Calculations on LiCuH2 (110) in I-42d (film 9.0 angstroms in thickness) with PBE+D3(BJ) yield a theoretical energy band gap of 1.64 eV.
Calculations on the neutral V_La defect in L12 LaPd3 (Pd-rich limit, 32-atom supercell) with SCAN (remark: doubtful: it includes the strain energy of another functional's geometry) yield an energy of formation of 2.26 eV.
With MACE-MPA-0 (machine-learned potential), we obtain for zinc-blende GaAs in F-43m a cell volume per atom of 23.6 Å³/atom. In the lab, GaAs (F-43m) shows a volume of 22.59 Å³/atom (diffraction).
With PET-MAD-S 1.6 (machine-learned potential), we obtain for pyrite iridium(IV) sulfide (001) (film 11.3 angstroms in thickness) a surface energy of 0.74 J m⁻².
With r2SCAN meta-GGA, we obtain for ferroelectric lithium metatantalate a theoretical maximum bandgap in the neighbourhood of the Fermi energy of 4.377 eV and a theoretical ε(lowest unoccupied) − ε(highest occupied) of 4.377 eV. In the lab, it shows a band gap of 4.7 eV.
With PET-OMat-S (machine-learned potential), we obtain for the neutral V_Pt defect (next to 1 S and 5 Se) in Pt3S2Se4 in C2/m (27-atom host supercell, chemical potentials taken from the elemental phases) (remark: doubtful: it includes the strain energy of another functional's geometry) an energy of formation of 2.57 eV.
Calculations on the (100) surface of Si2CGe in Pmn21 (9.7 Å film) with DFT-LDA yield a theoretical energy band gap of 0.32 eV.
Calculations on a (111) surface slab of MnNi3 (ca. 8 Å thick) with DFT (PBEsol) yield a work function of 4.95 eV.
Calculations on the (111) surface of RuAg2 in Fm-3m (3.6 Å film) with DFT (PBEsol) yield a work function of 4.60 eV.
With revPBE, we obtain for BaSrTiPbO6 in Cm a cell volume per atom of 14.5 Å³/atom.
Calculations on ordered K0.5Na0.5SbO3 in R3 with WC yield a theoretical energy band gap of 2.87 eV.
Calculations on ordered Ta0.5Nb0.5C in C2/m with SevenNet-0 (machine-learned potential) yield a formation energy of -0.59 eV atom⁻¹.